Computed values

Experiment gives Na2S (Fm-3m) a volume of 23.39 Å³/atom (diffraction). Calculations on cubic sodium sulfide with TPSS yield a volume of 23.7 Å³ per atom.
With LDA, we obtain for Ta2Nb2Pt (Cm) (+3.6% uniaxial strain along [010]) a volume of 16.8 Å³ per atom.
With r2SCAN, we obtain for AgSnSb (F-43m, #216) a volume of 26.3 Å³ per atom.
When LaAu2Si2 (I4/mmm) is measured, the volume is 19.15 Å³/atom (diffraction). With PBEsol, we obtain for LaAu2Si2 (I4/mmm, #139) a volume of 19.6 Å³ per atom.